{"compound": "BaNd₂O₄", "space_group": "Pnma, no. 62", "method": "r2SCAN meta-GGA", "remark": "4f levels left out", "computed band gap Eg [eV]": 3.59}
{"compound": "CuVO4", "space_group": "Imma", "method": "r2SCAN+rVV10", "computed band gap Eg [eV]": 0.46}
{"compound": "SrBiF₅", "space_group": "C2/c, no. 15", "method": "r2SCAN meta-GGA", "computed band gap Eg [eV]": 5.16}
{"compound": "antifluorite dilithium selenide", "method": "r2SCAN meta-GGA", "computed band gap Eg [eV]": 3.48}
{"compound": "Y₂Ag₃ScS₆", "space_group": "C2/m, no. 12", "method": "r2SCAN meta-GGA", "computed band gap Eg [eV]": 1.85}
{"compound": "Co₄SnS₈", "space_group": "F4̄3m, no. 216", "method": "r2SCAN meta-GGA", "computed band gap Eg [eV]": 0.80}
{"compound": "PbS2", "space_group": "Pa-3", "method": "r2SCAN+rVV10", "computed band gap Eg [eV]": 0.95}
{"compound": "coesite (silicon(IV) oxide)", "space_group": "C2/c, no. 15", "lab value": "SiO2 (phase not stated): band gap 9.0 eV (300 K)", "method": "r2SCAN meta-GGA", "computed band gap Eg [eV]": 6.53}
{"compound": "MgZnSe2", "space_group": "P3m1", "method": "r2SCAN+rVV10", "computed band gap Eg [eV]": 2.24}
{"compound": "Ag5(BF4)F4", "space_group": "I-4", "method": "r2SCAN meta-GGA", "computed band gap Eg [eV]": 1.11}
{"compound": "BaSrPtO₃", "space_group": "C2/m, no. 12", "method": "r2SCAN meta-GGA", "computed band gap Eg [eV]": 0.88}
{"compound": "Ba₃ZrSn₂O₉", "space_group": "P3̄m1, no. 164", "method": "r2SCAN meta-GGA", "computed band gap Eg [eV]": 3.52}
{"compound": "potassium fluoroboratoberyllate", "space_group": "R32, no. 155", "lab value": "optical gap 8.43 eV (UV absorption edge)", "method": "r2SCAN meta-GGA", "computed band gap Eg [eV]": 6.95}
{"compound": "copper(II) trifluoromethanesulfonate", "space_group": "P1̄, no. 2", "method": "r2SCAN+rVV10", "computed band gap Eg [eV]": 1.21}
{"compound": "TlBiPo₂", "space_group": "R3̄m, no. 166", "method": "r2SCAN+rVV10", "computed band gap Eg [eV]": 0.08}
{"compound": "CoGa₂Se₄", "space_group": "I4̄, no. 82", "method": "r2SCAN meta-GGA", "computed band gap Eg [eV]": 1.44}
{"compound": "half-Heusler UNiSn", "lab value": "band gap 0.06 eV (activated electrical resistivity)", "method": "r2SCAN meta-GGA", "computed band gap Eg [eV]": 0.00}
{"compound": "RbSbO₂", "space_group": "C2/c, no. 15", "method": "r2SCAN meta-GGA", "computed band gap Eg [eV]": 2.56}
{"compound": "AgCd2GaSe4", "space_group": "I-42m", "lab value": "AgCd2GaSe4 (Pmn21): band gap 1.7 eV (293 K, optical absorption edge)", "method": "r2SCAN+rVV10", "computed band gap Eg [eV]": 0.88}
{"compound": "La₂CuCoO₆", "space_group": "R3̄, no. 148", "method": "r2SCAN+U", "computed band gap Eg [eV]": 0.67}
{"compound": "SrCaTi₂O₆", "space_group": "Pmc2₁, no. 26", "method": "r2SCAN meta-GGA", "computed band gap Eg [eV]": 2.76}
{"compound": "ZrTi2Ni2Pd2As4", "space_group": "Pm", "method": "r2SCAN meta-GGA", "computed band gap Eg [eV]": 0.00}
{"compound": "SrNb₂O₄", "space_group": "Pbcm, no. 57", "method": "r2SCAN meta-GGA", "computed band gap Eg [eV]": 1.34}
{"compound": "BaHgSnS₄", "space_group": "Ama2, no. 40", "lab value": "band gap 2.77 eV (powder)", "method": "r2SCAN+rVV10", "computed band gap Eg [eV]": 2.30}